compound  space group  system  functional  V/N [A^3/atom]  experimental value
orthorhombic SO2  Aea2  -  r2SCAN+D3(BJ)  16.9  volume 18.45 Å³/atom (143 K, diffraction)
B5AlP5As  P3m1  +1.5% uniaxial strain along [11-20]  PET-OMat-S (machine-learned potential)  13.5  -
rhombohedral Al2Sc3Y3N8  R3m  -  BEEF-vdW  12.0  -
rhombohedral Ti2MgC  R-3m  -  r²SCAN  15.4  -